Calculated properties

1. C3H3N7S3 (P-1): rVV10 calculated minimum vertical band gap 0.735 eV
2. SC16 GaAs (Pa-3): MACE-MPA-0 (machine-learned potential) formation energy -0.2 eV/atom; vs lab value: GaAs (zincblende, F-43m): formation enthalpy -74 kJ/mol
3. MgSrF4 (Cmcm): PET-MAD-S 1.6 (machine-learned potential) V/N 13 A^3/atom; vs lab value: MgSrF4 (P21): volume 13.20 Å³/atom (150 K, diffraction)
4. Y5LaAs6 (C2/m), +2% biaxial strain in (010), no Poisson relaxation: PET-MAD-S 1.6 (machine-learned potential) ΔE vs. the undeformed cell 10.51 meV atom⁻¹, direction-averaged in-plane stress σ_ip (positive for tension) 3.137 GPa